Calculated properties

Within PBE, 3C-SiC (F-43m) (+1.5% biaxial strain in the (111) plane) is found to have a lattice constant a of 4.418 Å, a density of 3.090 g/cm³, a mean distance to the nearest neighbour of 1.898 Å, a shortest distance from C to its first shell of neighbours of 1.898 Å, a longest distance from C to its first shell of neighbours of 1.918 Å and a strain normal to the (111) plane of -0.287 %. Measurements on unstrained SiC (β (fcc), F-43m) find a = 4.359 Å. Measurements on unstrained SiC (β, cubic, F-43m) find a density of 3.21 g/cm³ (theoretical).
Within r2SCAN, a sheet of SbI3 is found to have a lattice constant a of 7.555 Å, a mean distance to the nearest neighbour of 3.040 Å, a height between the outermost atoms of 3.551 Å, a shortest distance from Sb to its first shell of neighbours of 3.040 Å and a longest distance from Sb to its first shell of neighbours of 3.040 Å.
Within r2SCAN, KLaSn2O6 (P4/mmm) ((001) biaxial strain, ε = +3%) is found to have a lattice constant a of 4.176 Å, a lattice constant c of 8.035 Å, a density of 6.060 g/cm³, a mean distance to the nearest neighbour of 2.210 Å, a shortest distance from O to its first shell of neighbours of 1.991 Å and a longest distance from O to its first shell of neighbours of 2.106 Å.
Hg4SeTe3 (P-4m2) was studied in PBEsol, where its lattice constant a equals 4.562 Å, its lattice constant c equals 12.75 Å, its density equals 7.907 g/cm³ and its mean distance to the nearest neighbour equals 2.769 Å.
h-boron nitride (P6_3/mmc) was studied in rev-vdW-DF2, where its lattice constant a equals 2.510 Å, its lattice constant c equals 6.548 Å, its density equals 2.307 g/cm³ and its mean distance to the nearest neighbour equals 1.449 Å. Measurements on BN (P63/mmc) find a = 2.504, c = 6.66 Å (hexagonal (h-BN)) and a density of 2.25 g/cm³ (layered, graphite-like).
Within PBEsol, Re3O4 (R-3m) (external pressure of 9 GPa) is found to have a lattice constant a of 5.117 Å, a lattice constant c of 18.64 Å, a density of 14.68 g/cm³, a mean distance to the nearest neighbour of 2.035 Å, a shortest distance from O to its first shell of neighbours of 1.966 Å and a longest distance from O to its first shell of neighbours of 2.147 Å.
ordered Sn0.5Ge0.5O2 (Cmmm) ((001) biaxial strain, ε = -0.5%) was studied in PBEsol, where its lattice constant a equals 6.419 Å, its lattice constant b equals 6.529 Å, its lattice constant c equals 3.071 Å, its density equals 6.589 g/cm³, its mean distance to the nearest neighbour equals 1.924 Å and its shortest distance from O to its first shell of neighbours equals 1.873 Å.
CrSe (chromium(II) selenide) (Fm-3m) (external pressure of 3 GPa) was studied in PBEsol, where its lattice constant a equals 5.163 Å, its density equals 6.322 g/cm³, its mean distance to the nearest neighbour equals 2.581 Å and its mean distance from the Cr site to its 6 nearest neighbours equals 2.581 Å. As measured, CrSe (hexagonal, P63/mmc) at ambient pressure has a density of 6.1 g/cm³ (298 K).
Within PBEsol, AgCoAl (I4mm) ((001) biaxial strain, ε = +1.5%) is found to have a lattice constant a of 2.927 Å, a lattice constant c of 9.466 Å, a density of 7.934 g/cm³, a mean distance to the nearest neighbour of 2.496 Å, a shortest distance from Co to its first shell of neighbours of 2.388 Å and a longest distance from Co to its first shell of neighbours of 2.388 Å.
RhIrO4 (Cmmm) (-0.8% strain applied along the [001] axis) was studied in PBEsol, where its lattice constant a equals 6.314 Å, its lattice constant b equals 6.370 Å, its lattice constant c equals 3.093 Å, its density equals 9.589 g/cm³, its mean distance to the nearest neighbour equals 1.945 Å and its shortest distance from Rh to its first shell of neighbours equals 1.967 Å.
InB3N3Sb (Pmm2) (external pressure of 8 GPa) was studied in PBE+D3(BJ), where its lattice constant a equals 2.644 Å, its lattice constant b equals 5.545 Å, its lattice constant c equals 7.829 Å, its density equals 4.499 g/cm³, its mean distance to the nearest neighbour equals 1.581 Å and its shortest distance from In to its first shell of neighbours equals 2.218 Å.
Within PBEsol, Cd2Hg2SeSTe2 (Pmm2) ((010) biaxial strain, ε = -0.75%) is found to have a lattice constant a of 4.383 Å, a lattice constant b of 8.924 Å, a lattice constant c of 6.161 Å, a density of 6.838 g/cm³, a mean distance to the nearest neighbour of 2.636 Å and a shortest distance from Se to its first shell of neighbours of 2.638 Å.
Li2FeO3 (Cmc2_1) ((100) biaxial strain, ε = +1%) was studied in PBEsol, where its lattice constant a equals 8.936 Å, its lattice constant b equals 5.655 Å, its lattice constant c equals 5.078 Å, its density equals 3.047 g/cm³, its mean distance to the nearest neighbour equals 1.816 Å and its shortest distance from Li to its first shell of neighbours equals 1.958 Å.
Within PBE, orthorhombic Ti3Sn is found to have a lattice constant a of 5.772 Å, a lattice constant b of 10.50 Å, a lattice constant c of 4.746 Å, a density of 6.056 g/cm³, a mean distance to the nearest neighbour of 2.835 Å and a shortest distance from Ti to its first shell of neighbours of 2.785 Å. Experimentally, it has a = 5.87, b = 10.37, c = 4.76 Å (93 K, powder X-ray diffraction, on the paper's own axes). Experimentally, Ti3Sn (P63/mmc) has a density of 6 g/cm³.
Within PBEsol, Hf3Nb2Cr3N8 (Pm) ((100) biaxial strain, ε = +3%) is found to have a lattice constant a of 5.328 Å, a lattice constant b of 3.184 Å, a lattice constant c of 10.10 Å, a density of 9.757 g/cm³, a mean distance to the nearest neighbour of 2.115 Å and a shortest distance from Cr to its first shell of neighbours of 2.046 Å.
Within PBEsol, Ni2Ga (P63/mmc) is found to have a lattice constant a of 3.992 Å, a lattice constant c of 4.952 Å, a density of 9.091 g/cm³ and a mean distance to the nearest neighbour of 2.362 Å. As measured, Ni2Ga (P63/mmc) has a = 3.99, c = 4.97 Å (B8).
Ba3TaTi2O9 (P4/mmm) was studied in PBE, where its lattice constant a equals 4.067 Å, its lattice constant c equals 12.30 Å, its density equals 6.797 g/cm³, its mean distance to the nearest neighbour equals 2.172 Å, its shortest distance from O to its first shell of neighbours equals 1.970 Å and its longest distance from O to its first shell of neighbours equals 2.179 Å.
Within r2SCAN, Hf3ZrTiN5 (Imm2) (-1.5% biaxial strain in the (001) plane) is found to have a lattice constant a of 3.123 Å, a lattice constant b of 4.419 Å, a lattice constant c of 16.03 Å, a density of 11.18 g/cm³, a mean distance to the nearest neighbour of 2.201 Å and a shortest distance from Zr to its first shell of neighbours of 2.209 Å.
Within PBEsol, Nb2O5 (niobia) (Pmmn) (-1% strain applied along the [001] axis) is found to have a lattice constant a of 3.823 Å, a lattice constant b of 12.92 Å, a lattice constant c of 3.913 Å, a density of 4.567 g/cm³, a mean distance to the nearest neighbour of 1.864 Å and a shortest distance from Nb to its first shell of neighbours of 1.793 Å. Experiment gives unstrained Nb2O5 (phase not stated) a density of 4.47 g/cm³ (given as specific gravity).
Within PBEsol, HgZn7S6Te2 (P3m1) is found to have a lattice constant a of 3.955 Å, a lattice constant c of 26.07 Å, a density of 5.200 g/cm³ and a mean distance to the nearest neighbour of 2.368 Å.
Within PBEsol, ordered Zr0.5Ti0.5O2 (Cmmm) ((001) biaxial strain, ε = +1%) is found to have a lattice constant a of 6.700 Å, a lattice constant b of 6.768 Å, a lattice constant c of 3.084 Å, a density of 4.823 g/cm³, a mean distance to the nearest neighbour of 1.997 Å and a shortest distance from Ti to its first shell of neighbours of 1.976 Å. In the lab, unstrained Zr0.5Ti0.5O2 (orthorhombic, Pbcn) shows a density of 5.15 g/cm³ (theoretical density from unit cell).
IrNiSi2 (Pmn21) was studied in r2SCAN, where its lattice constant a equals 3.449 Å, its lattice constant b equals 5.230 Å, its lattice constant c equals 5.889 Å, its density equals 9.601 g/cm³, its mean distance to the nearest neighbour equals 2.351 Å and its shortest distance from Ir to its first shell of neighbours equals 2.345 Å.
Within PBEsol, MgZn2O3 (Cm) is found to have a lattice constant a of 5.590 Å, a lattice constant b of 9.680 Å, a lattice constant c of 5.575 Å, a density of 4.744 g/cm³, a mean distance to the nearest neighbour of 1.969 Å and a β of the conventional cell of 109.5 °.
Rb3PdVO4 (Cmcm) was studied in PBE+U, where its lattice constant a equals 6.480 Å, its lattice constant b equals 10.11 Å and its lattice constant c equals 11.17 Å.
Cd3ZnS2Se2 (R3m) ((11-20) biaxial strain, ε = +1.5%) was studied in PBEsol, where its lattice constant a equals 4.148 Å, its lattice constant c equals 41.49 Å, its density equals 5.111 g/cm³, its mean distance to the nearest neighbour equals 2.500 Å, its shortest distance from Se to its first shell of neighbours equals 2.609 Å and its longest distance from Se to its first shell of neighbours equals 2.643 Å.
graphite (C) (P63/mmc) (-0.5% biaxial strain in the (0001) plane) was studied in r²SCAN+rVV10, where its lattice constant a equals 2.445 Å, its lattice constant c equals 6.664 Å, its density equals 2.312 g/cm³, its mean distance to the nearest neighbour equals 1.412 Å, its shortest distance from C to its first shell of neighbours equals 1.412 Å and its longest distance from C to its first shell of neighbours equals 1.412 Å. Experiment gives unstrained C (graphite, P63/mmc) a = 2.456, c = 6.706 Å. Experiment gives unstrained C (lonsdaleite (hexagonal diamond), P63/mmc) a density of 3.51 g/cm³ (calculated density).
Within PBE, Ti4NiCu3Al4 (Pm) is found to have a lattice constant a of 4.975 Å, a lattice constant b of 8.067 Å, a lattice constant c of 4.981 Å, a density of 5.192 g/cm³, a mean distance to the nearest neighbour of 2.548 Å and a β of the conventional cell of 118.6 °.
Within PBEsol, Sn2GeSiO8 (C2) (-1.5% strain applied along the [100] axis) is found to have a lattice constant a of 6.909 Å, a lattice constant b of 7.026 Å, a lattice constant c of 7.693 Å, a density of 4.145 g/cm³, a mean distance to the nearest neighbour of 1.742 Å and a shortest distance from O to its first shell of neighbours of 1.639 Å.
Ba2LaSbO6 (R-3) ((0001) biaxial strain, ε = -2%) was studied in PBE, where its lattice constant a equals 6.061 Å, its lattice constant c equals 15.31 Å, its density equals 6.455 g/cm³, its mean distance to the nearest neighbour equals 2.194 Å, its shortest distance from Ba to its first shell of neighbours equals 2.735 Å and its longest distance from Ba to its first shell of neighbours equals 2.735 Å.
FeNbTe4 (Pm) (-1.5% biaxial strain in the (001) plane) was studied in rev-vdW-DF2, where its lattice constant a equals 6.139 Å, its lattice constant b equals 3.584 Å, its lattice constant c equals 13.16 Å, its density equals 7.561 g/cm³, its mean distance to the nearest neighbour equals 2.651 Å and its shortest distance from Fe to its first shell of neighbours equals 2.460 Å.
Within PBEsol, La6ZnInC2 (P4/mmm) is found to have a lattice constant a of 5.146 Å, a lattice constant c of 10.25 Å, a density of 6.346 g/cm³ and a mean distance to the nearest neighbour of 2.779 Å.
cubic BaZrO3 (Pm-3m) (+0.8% uniaxial strain along [111]) was studied in LDA, where its lattice constant a equals 4.166 Å, its density equals 6.353 g/cm³, its mean distance to the nearest neighbour equals 2.253 Å, its shortest distance from Zr to its first shell of neighbours equals 2.083 Å, its longest distance from Zr to its first shell of neighbours equals 2.083 Å and its mean transverse strain equals -0.224 %. Experiment gives unstrained BaZrO3 (Pm-3m) a = 4.188 Å (powder X-ray diffraction) and a density of 6.26 g/cm³ (pycnometry).